First-principles data

SrMg2MoN4 (space group I-42m) | r²SCAN | E_f: -1.0 eV per atom
lithium nickel titanium oxide Li2Ni2TiO5 (space group P-1) | r2SCAN+U (remark: the magnetic order is undecided) | total magnetic moment per atom: 0.2 μB per atom
strontium lead oxide Sr3PbO4 (space group Pm-3m) | r²SCAN | largest principal effective mass of holes: 0.202 m₀ | separation ΔE between the top valence band and the next lower band at the hole band edge: 2.75 eV
Cu9Ga13S24 (space group P-4) | HSE06+D3 | computed E_g: 1.8 eV
lanthanum cobalt boride LaCo4B4 (space group P42/n) | r²SCAN | total magnetic moment per atom: 0.0 μB per atom
NbO2I (space group Ama2) | r2SCAN+rVV10 | atomic volume: 19 Å3/atom
germanium triphosphide (space group R-3m) | GGA-PBEsol | phonon-limited resistivity along the most conductive direction at 300 K: 15.20 μΩ-cm | maximum-to-minimum directional resistivity ratio: 2.20 | ρ_ph(77 K) from Ziman's resistivity formula: 2.95 μΩ-cm | phonon-limited temperature coefficient of resistivity α (300 K): 0.39 % per K | electron momentum relaxation time at 300 K (Drude model): 12.0 fs | PBEsol plasma energy: 4.14 eV
cesium lithium chloride CsLi3Cl4 (space group I-4m2) | r²SCAN | hydrostatic piezoelectric charge coefficient: 0.0 pC/N | maximum shear-mode piezoelectric charge coefficient: 11.6 pC/N | maximum thickness-shear electromechanical coupling coefficient k²: 3.2 %
rhenium cobalt phosphide ReCoP (space group Pnma) | BEEF-vdW | atomic volume: 12 Å3/atom
NaGe2N3 (space group Cmc21) | HSE | computed E_g: 4.1 eV
Na2TmTl5 intermetallic (space group P4/mmm) | PET-OMat, Reuss's bound at 300 K (on a structure that the potential relaxed and DFT didn't) | K_R (300 K, MLIP): 29 GPa
Bi2Ga4O9 (space group Pbam) | r²SCAN | electron DOS mass: 0.71 m₀ | lightest principal electron mass: 0.48 m₀ | m*_e along the heaviest axis: 1.38 m₀ | splitting between the lowest and next conduction bands at the conduction band minimum: 1.07 eV | hole density-of-states effective mass: 9.17 m₀ | minimum eigenvalue of the hole effective-mass tensor: 2.66 m₀
sodium tellurate (space group P2/c) | r²SCAN | calculated density: 3.77 g/cm3 | ΔE vs. competing phases: 71 meV atom⁻¹ | atomisation energy per atom: 3.74 eV per atom [experiment: Na2TeO4 (orthorhombic, Pbcn): density = 4.28 g/cm³ (measured density)]
thorium aluminum carbide Th3AlC (space group Pm-3m) | r²SCAN | width of the photon-energy range with indefinite permittivity: 0.00 eV | C* value in CIELAB colour space: 4 | lightness index L*: 82 | color coordinate a*: 3 | b*: 3 | smallest principal plasma frequency ħω_p: 4.18 eV
RhTeI (space group C2/m) | r2SCAN+rVV10 | effective mass of electrons: 0.39 m₀
RhHg2 intermetallic (space group I4/mmm) | r²SCAN | atomic volume: 19 Å3/atom [experiment: RhHg2 (P4/mmm): volume = 20.70 Å³/atom (diffraction)]